Crystal & Space group & System & Method & Remark & Result & experiment \\
\hline
rhombohedral La2NiZnO6 & R-3 & +3% [0001] uniaxial strain & DFT (LDA) & - & energy relative to the unstrained structure 6.722 meV per atom; uniaxial stress (tension positive) 6.349 GPa & - \\
cubic FeO2 (iron dioxide) & Fd-3m & - & DFT-PBE & - & D_calc 4.541 g/cc; mean NN distance 1.903 angstrom; a-axis lattice constant 8.010 angstrom; mean Fe-site bond distance (CN = 6) 1.903 angstrom & - \\
monoclinic SiO2 (silica) & C2 & -2% [010] uniaxial strain & DFT-PBEsol & - & CBM effective mass 0.59 m_0 & SiO2 (amorphous): electron mass = 0.5 m_e (film, tunnelling effective mass, thermally grown thin oxide, Fowler-Nordheim tunnelling) \\
rhombohedral Ge9Si & R3m & - & DFT (LDA) & - & bulk modulus 76 GPa & - \\
Ta2VC3 & Immm & +1.5% biaxial strain in the (100) plane & DFT-PBEsol & - & calculated energy gap 0.00 eV & - \\
cubic B4N3P & P-43m & - & DFT (r2SCAN) & - & D_calc 3.290 g/cc; mean NN distance 1.665 angstrom; a-axis lattice constant 3.886 angstrom; mean B-site bond distance (CN = 4) 1.686 angstrom & - \\
monoclinic ZrPdS4 & P2/m & +1.2% (100) biaxial strain & rVV10 & - & softest optical mode frequency at q = 0 (negative if unstable) -76.38 cm-1 & - \\
cubic CdZnAl4O8 & F-43m & - & vdW-DF-cx & - & CBM effective mass 0.31 m_0 & - \\
tetragonal AgAuSn & I4/mmm & +1.5% [110] uniaxial strain & DFT-PBEsol & - & atomic volume 19.8 Å³/atom & - \\
YSc2GaN4 & R-3m & - & DFT (r2SCAN) & - & CBM effective mass 0.35 m_0 & - \\
Ba2FeTl2O6 & I4/mmm & - & DFT (r2SCAN) & - & magnetic moment 0.36 μB/atom & - \\
cubic NaCsGeCl6 & F-43m & +1.6% (110) biaxial strain & DFT-PBEsol & - & energy relative to the unstrained structure 0.539 meV per atom; mean in-plane normal stress in the tension-positive convention 0.416 GPa & - \\
WTiO4 & I-4m2 & +3.6% shear strain between [100] and [001] & PET-OMAD-S (machine-learned potential) & - & energy relative to the unstrained structure 1.632 meV per atom; τ 1.502 GPa & - \\
hexagonal ScAl2N3 & P6_3mc & +2.25% shear, axes [1-100] and [11-20] & DFT-PBEsol & without LO-TO splitting & highest-frequency Γ mode without LO–TO splitting 809 cm-1 & - \\
antifluorite lithium telluride & Fm-3m & -3% [001] uniaxial strain & DFT-PBEsol & - & energy relative to the unstrained structure 2.485 meV per atom; uniaxial stress (tension positive) -1.171 GPa & - \\
trigonal NbTa5C6 & P-3m1 & - & DFT-PBE & - & electronic DOS in a window of about ±0.4 eV centered on the Fermi energy 0.328 states/eV per atom & - \\
rhombohedral K4CdP2 & R-3m & - & DFT (LDA) & - & atomic volume 33.3 Å³/atom & - \\
Hf3N4 & Fd-3m & - & GLLB-SC & doubtful & hole effective mass m_h* harmonically averaged over directions 0.877 m_0 & - \\
HfGeO4 & P-4m2 & - & MACE-MPA-0 (machine-learned potential) & - & atomic volume 10.8 Å³/atom & HfGeO4 (I41/a): volume = 10.34 Å³/atom (diffraction) \\
trigonal VMoC & P3m1 & +1% (11-20) biaxial strain & rev-vdW-DF2 & - & electronic DOS in a window of about ±0.2 eV centered on the Fermi energy 0.513 states/eV per atom; average Fermi velocity 4.466 10⁵ m/s; energy relative to the unstrained structure 3.952 meV per atom; mean in-plane normal stress in the tension-positive convention 5.274 GPa & - \\
K2AgVSe4 & Fddd & - & DFT-PBE & - & atomic volume 30.5 Å³/atom & volume = 28.67 Å³/atom (diffraction) \\
Ru2FeSi & Fm-3m & - & DFT-PBEsol & - & E_f -0.36 eV atom⁻¹ & - \\
monoclinic TiGe3O8 & C2/m & - & DFT-PBE & - & mean Ge-site bond distance (CN = 6) 1.923 angstrom & - \\
rhombohedral LiAsO3 (lithium metaarsenate) & R3m & - & PBE+D3(BJ) & doubtful & E_f -1.17 eV atom⁻¹ & - \\
WMoS3Se & P3m1 & at 3 GPa & PBE+D3(BJ) & - & atomic volume 17.1 Å³/atom & - \\
1T-titanium diselenide & P-3m1 & at a pressure of 1.5 GPa & r2SCAN+D3(BJ) & - & softest optical mode frequency at q = 0 (negative if unstable) 148.7 cm-1 & - \\
InGaNSb & R3m & +0.8% biaxial strain in the (0001) plane & MACE-MPA-0 (machine-learned potential) & - & energy relative to the unstrained structure 0.798 meV per atom; mean in-plane normal stress in the tension-positive convention 0.724 GPa & - \\
CrMn3O8 & C2/m & - & DFT-PBE & - & magnetic moment 0.09 μB/atom & - \\
monoclinic Nb6C5 & - & +2.4% (001) biaxial strain & DFT (r2SCAN) & - & electronic DOS in a window of about ±0.4 eV centered on the Fermi energy 0.342 states/eV per atom & - \\
calcite-type InBO3 & R-3c & - & DFT (LDA) & - & CBM effective mass 0.45 m_0 & - \\
Fe8Co7Ni & P4/mmm & -0.5% biaxial strain in the (001) plane & WC & - & magnetic moment 2.23 μB/atom & - \\
monoclinic PtNi3Ge2Si2 & Pm & +1.2% (100) biaxial strain & DFT-PBEsol & - & a-axis lattice constant 5.252 angstrom; b lattice parameter 3.498 angstrom; lattice parameter c 5.851 angstrom; D_calc 8.846 g/cc; mean NN distance 2.327 angstrom; shortest Ge–neighbor distance in the first coordination shell 2.377 angstrom & - \\